| Crystal | Symmetry | System | Functional | Remark | Result | expt. |
|---|---|---|---|---|---|---|
| Al3TaO7 | C2221 | - | PBEsol | - | volume 10 Å³/atom | - |
| ordered Ga₀.₅In₀.₅As | P3m1, No. 156 | - | LDA | - | volume 25 Å³/atom | - |
| Sn3S2Se4 | P-3m1 | - | rev-vdW-DF2 | doubtful: it includes the strain energy of another functional's geometry | formation energy -0.3 eV/atom | - |
| InFe₂GaO₆ | P3̄m1, No. 164 | - | PBE | - | largest spin moment on one atom 3.564 μB | - |
| Ti₄C₃N | Pm3̄m, No. 221 | +3% uniaxial strain along [001] | PET-MAD-S 1.6 (machine-learned potential) | without LO-TO splitting | highest zone-center phonon 599 cm-1 | - |
| BaCoSO | Cmcm, No. 63 | +1.5% uniaxial strain along [010] | PBEsol | - | magnetic moment 0.7 μB/atom | - |
| Nb₃RuN₄ | P3m1, No. 156 | +0.75% biaxial strain in the (0001) plane | MACE-MPA-0 (machine-learned potential) | doubtful: it relaxed to a cell whose proportions differ from the given one's by over 8% | volume 11 Å³/atom | - |
| B2 MgSc | Pm3̄m, No. 221 | +2% uniaxial strain along [110] | r2SCAN+rVV10 | - | calculated band gap 0.0 eV | - |
| Cs₂TiCl₆ | Fm3̄m, No. 225 | at 1.5 GPa | PET-OMat-S+D3(BJ) (machine-learned potential) | without LO-TO splitting | highest zone-center phonon 324 cm-1 | - |
| WNbC₂ | Pmm2, No. 25 | on the lattice of WVC2 | PBEsol | - | mean distance to the nearest neighbour 2.129 Å; mean distance from the Nb site to its 6 nearest neighbours 2.168 Å | - |
| PbTe | P6₃/mmc, No. 194 | - | WC | - | calculated band gap 0.0 eV | PbTe (phase not stated): band gap = 0.3 eV (298 K, from conductivity slope or optical absorption edge, not stated which) |
| V₂NbMoO₈ | Cmmm, No. 65 | - | PBEsol | - | density of states within about 0.4 eV of the Fermi level 0.504 states/eV per atom; spin polarisation near the Fermi level 40.74 %; largest spin moment on one atom 1.281 μB | - |
| RuCo | Cmmm, No. 65 | - | SevenNet-l3i5 (machine-learned potential) | doubtful: it relaxed to a cell whose proportions differ from the given one's by over 8%; without LO-TO splitting | highest zone-center phonon 215 cm-1 | - |
| fcc Ti | - | - | CHGNet 0.3.0 (machine-learned potential) | - | longitudinal speed of sound in a polycrystal 4.481 km/s; transverse speed of sound in a polycrystal 1.152 km/s; elastic Debye temperature 151.0 K | Ti (P63/mmc): longitudinal speed of sound = 6.1 km/s (isotropic), Debye temperature = 420 K (low-temperature value); Ti (hcp, P63/mmc): transverse speed of sound = 3.039 km/s (polycrystal, textured rolled and annealed plate) |
| ordered NbS₁.₅Se₀.₅ | Pm, No. 6 | - | PBE | doubtful | density of states within about 0.4 eV of the Fermi level 0.671 states/eV per atom | - |
| LiYTe₂ | R3̄m, No. 166 | on the lattice of LiSbTe2 | PBEsol | - | lowest optical phonon at the zone centre (negative if imaginary) 94.08 cm⁻¹ | - |
| NaLaTa₂O₆ | P4/mmm, No. 123 | +2% biaxial strain in the (110) plane | PET-OMAD-S (machine-learned potential) | - | energy relative to the unstrained cell 7.630 meV/atom; mean in-plane stress, positive in tension 4.351 GPa | - |
| Sc4GaN5 | C2/m | -1% biaxial strain in the (100) plane | PET-OMat-S (machine-learned potential) | - | volume 11 Å³/atom | - |
| L12 MnPt₃ | Pm3̄m, No. 221 | spins alternating (001) planes | PBE | doubtful: it includes the strain energy of another functional's geometry | energy relative to the ferromagnetic start 33.20 meV per Mn atom | - |
| TaNb3TiN5 | R3m | at 4 GPa | PBEsol | - | calculated band gap 0.0 eV | - |
| LaScO₃ | P3m1, No. 156 | - | PBE | - | volume 14 Å³/atom | LaScO3 (Pnma): volume = 13.31 Å³/atom (diffraction) |
| SnGeBi₂Te₅ | R3m, No. 160 | - | optB88-vdW | without LO-TO splitting | highest zone-center phonon 166 cm-1 | - |
| RhPt | R3̄m, No. 166 | -0.8% biaxial strain in the (0001) plane | PBEsol | - | density of states within about 0.2 eV of the Fermi level 1.657 states/eV per atom; mean Fermi velocity 4.355 10⁵ m/s; energy relative to the unstrained cell 3.266 meV/atom; mean in-plane stress, positive in tension -4.246 GPa | - |
| LiNbO3-type LiTaO₃ | - | - | PBE | - | lowest optical phonon at the zone centre (negative if imaginary) 135.9 cm⁻¹; mean electronic relative permittivity 5.075; long-wavelength refractive index (mean over directions) 2.253; birefringence (extraordinary less ordinary index) 0.022 | electronic permittivity = 4.527 (single crystal, along c, 300 K, polarized infrared reflectivity), refractive index = 2.176 (single crystal, n0), size of the birefringence = 0.002 (stoichiometric, negative sign) |
| HfSiC₂ | P6₃mc, No. 186 | +1.6% biaxial strain in the (0001) plane | HSE06@PBE | - | calculated smallest direct gap 1.965 eV | - |
| In₂Al₈P₅Sb₅ | Cm, No. 8 | +4.5% uniaxial strain along [010] | PBE | - | hole mass (harmonic mean over directions) 0.363 m_e; energy relative to the unstrained cell 13.35 meV/atom; uniaxial stress, positive in tension 3.560 GPa | - |
| TaNbO₅ | Pmm2, No. 25 | - | PBE | - | electron effective mass 0.58 m_e | - |
| TaMo₃S₅Se₃ | P3m1, No. 156 | +3% biaxial strain in the (0001) plane, other dimensions held | r2SCAN+D3(BJ) | - | energy relative to the unstrained cell 26.21 meV/atom; mean in-plane stress, positive in tension 7.085 GPa | - |
| Zn₃S₂Se | I4̄m2, No. 119 | - | HSE06@PBE | - | calculated smallest direct gap 2.850 eV | - |
| ordered Sn₀.₇₅Ge₀.₂₅Se | Pm, No. 6 | +1% biaxial strain in the (001) plane | optB88-vdW | - | volume 28 Å³/atom | - |
| Li₂Cr₂TeO₆ | C2/m, No. 12 | - | r2SCAN | - | largest spin moment on one atom 3.650 μB | - |
| WReTe4 | P-6m2 | - | rev-vdW-DF2 | - | volume 26 Å³/atom | - |